{"formula": "CaO6Br2", "sg": "C2/c", "experiment": "CaO6Br2 (phase not stated): formation enthalpy = -685.8 kJ/mol, or -0.7898 eV/atom (298.15 K)", "xc": "DFT-r2SCAN", "formation energy [eV/atom]": -0.72}
{"formula": "Sc-Hf-Co compound Sc₃HfCo₄", "sg": "Pmmm", "case": "spins ferromagnetic", "xc": "DFT-r2SCAN", "density of states within about 0.4 eV of the Fermi level [states/eV per atom]": 0.361, "spin polarisation near the Fermi level [%]": 37.13, "largest spin moment on one atom [μB]": 1.044}
{"formula": "C28H14F2N4", "sg": "P-1", "xc": "HSE06+D3(BJ)", "computed band gap [eV]": 0.45}
{"formula": "calcium iridium zinc oxide Ca₂IrZnO₆", "sg": "R3", "xc": "DFT-PBEsol", "volume [Å³/atom]": 11.7}
{"formula": "Sc3S", "sg": "R-3c", "xc": "DFT-PBEsol", "volume [Å³/atom]": 21.7}
{"formula": "C18Br6", "sg": "Fdd2", "case": "at 3 GPa", "xc": "GW (G0W0 from PBEsol)", "computed band gap [eV]": 2.10}
{"formula": "Y2ZnSi", "sg": "P4/mmm", "xc": "DFT (LDA)", "remark": "doubtful", "density of states within about 0.2 eV of the Fermi level [states/eV per atom]": 0.473}
{"formula": "SrOsFeS6", "sg": "P-31m", "xc": "DFT-r2SCAN", "density of states within about 0.4 eV of the Fermi level [states/eV per atom]": 0.572}
{"formula": "C₄Se₆", "sg": "P2₁/c", "case": "at 2 GPa", "xc": "rVV10", "longest distance from C to its first shell of neighbours [Å]": 1.900, "change in volume [%]": -8.706}
{"formula": "Ca-Co-Pd-Ga compound CaCoPd₂Ga₄", "sg": "R3̄m", "xc": "DFT-PBEsol", "density [g/cm³]": 7.411, "mean distance to the nearest neighbour [Å]": 2.590, "lattice constant a [Å]": 4.165, "lattice constant c [Å]": 26.44, "mean distance from the Pd site to its 10 nearest neighbours [Å]": 2.692}
{"formula": "manganese molybdenum phosphide MnMoP₂", "sg": "P6₃/mmc", "xc": "AM05", "volume [Å³/atom]": 13.0}
{"formula": "InGa2NAs2", "sg": "Imm2", "xc": "r2SCAN+D3(BJ)", "computed band gap [eV]": 0.00}
{"formula": "Ti-Mo-In compound Ti₃MoIn₂", "sg": "Cmmm", "xc": "r2SCAN+SOC", "volume [Å³/atom]": 17.8}
{"formula": "B-Ta₂O₅", "sg": "C2/c", "case": "+1% biaxial strain in the (001) plane", "experiment": "unstrained Ta2O5 (Amm2): band gap = 4.0 eV (powder, diffuse reflectance)", "xc": "DFT-HSE06", "computed smallest direct gap [eV]": 4.759, "energy relative to the unstrained cell [meV/atom]": 1.975, "mean in-plane stress, positive in tension [GPa]": 2.897}
{"formula": "rubidium aluminum sulfide RbAlS₂", "sg": "Immm", "xc": "PET-OMat-S+D3(BJ) (machine-learned potential)", "lowest optical phonon at the zone centre (negative if imaginary) [cm⁻¹]": -40.12}
{"formula": "Sc-Hf-Cd compound Sc₄HfCd₅", "sg": "P4/mmm", "xc": "WC", "density of states within about 0.2 eV of the Fermi level [states/eV per atom]": 1.072}
{"formula": "chalcopyrite CuGaSe₂", "sg": "I4̄2d", "experiment": "band gap = 1.68 eV (chalcopyrite, 300 K)", "xc": "DFT-HSE06", "computed band gap [eV]": 1.38}
{"formula": "Mn-Rh compound Mn₃Rh", "sg": "P4̄m2", "xc": "DFT (LDA)", "net magnetic moment [μB/atom]": 0.00}
{"formula": "RhAgPtNiAl₄", "sg": "Pmmm", "xc": "rMS-RPBEl", "remark": "doubtful: it includes the strain energy of another functional's geometry", "formation energy [eV/atom]": -0.72}
{"formula": "actinium cadmium bismuth oxide AcCd₂BiO₆", "sg": "R3", "case": "-2.4% biaxial strain in the (0001) plane", "xc": "MGGAC", "hole mass (harmonic mean over directions) [m_e]": 3.064}
{"formula": "potassium manganese vanadium fluoride KMnVF₆", "sg": "P312", "case": "-2% biaxial strain in the (0001) plane", "xc": "DFT-HSE06", "lattice constant a [Å]": 5.387, "lattice constant c [Å]": 5.771, "density [g/cm³]": 2.965, "mean distance to the nearest neighbour [Å]": 2.045, "shortest distance from F to its first shell of neighbours [Å]": 1.944, "longest distance from F to its first shell of neighbours [Å]": 2.118}
{"formula": "cobalt silver indium antimonide CoAgInSb", "sg": "Pmn2₁", "case": "on the lattice of CoNiInSb", "xc": "DFT (LDA)", "computed band gap [eV]": 0.00}
{"formula": "Ca-Mg-Co compound CaMgCo₄", "sg": "F4̄3m", "case": "+1.5% uniaxial strain along [001]", "xc": "DFT (LDA)", "energy relative to the unstrained cell [meV/atom]": 0.678, "uniaxial stress, positive in tension [GPa]": 1.513}
{"formula": "Ag-Cu-Ni-Sn compound Ag₂Cu₃NiSn₂", "sg": "Pm", "xc": "PET-OMat-S (machine-learned potential)", "shear modulus (Hill average) [GPa]": 27.49, "Young's modulus (Hill average) [GPa]": 75.42, "Poisson's ratio (Hill average)": 0.372, "longitudinal speed of sound in a polycrystal [km/s]": 3.826, "transverse speed of sound in a polycrystal [km/s]": 1.728, "elastic Debye temperature [K]": 231.0}
{"formula": "BeHg₄Se₃S₂", "sg": "Imm2", "case": "at 2 GPa", "xc": "DFT-PBEsol", "computed band gap [eV]": 0.00}
{"formula": "CrF5", "sg": "C2/m", "xc": "rev-vdW-DF2", "density [g/cm³]": 3.207, "mean distance to the nearest neighbour [Å]": 1.762, "lattice constant a [Å]": 9.115, "lattice constant b [Å]": 13.57, "lattice constant c [Å]": 4.943, "β of the conventional cell [°]": 95.17}
{"formula": "Sn₃As₂Se₆", "sg": "P3̄1m", "xc": "DFT-r2SCAN", "formation energy [eV/atom]": -0.17}
{"formula": "cesium indium chromium bromide Cs₂InCrBr₆", "sg": "Fm3̄m", "xc": "DFT-PBEsol", "remark": "not the ground state", "hole mass (harmonic mean over directions) [m_e]": 0.410, "shear modulus (Hill average) [GPa]": 9.93, "Young's modulus (Hill average) [GPa]": 25.75, "elastic constant C11 [GPa]": 47.26, "elastic constant C12 [GPa]": 8.08, "elastic constant C44 [GPa]": 6.07}
{"formula": "Nb₃TeS₅", "sg": "P31m", "case": "on the lattice of Zr3TeS5", "xc": "rev-vdW-DF2", "computed band gap [eV]": 0.00}
{"formula": "Ge₂SnS₃", "sg": "P3̄m1", "xc": "PET-MAD-S 1.6 (machine-learned potential)", "volume [Å³/atom]": 21.5}
{"formula": "SrPdTl", "sg": "P-62m", "xc": "AM05", "formation energy [eV/atom]": -0.50}
{"formula": "Sc-Fe-Ir compound Sc₄FeIr", "sg": "P4/mmm", "xc": "DFT-PBEsol", "formation energy [eV/atom]": -0.40}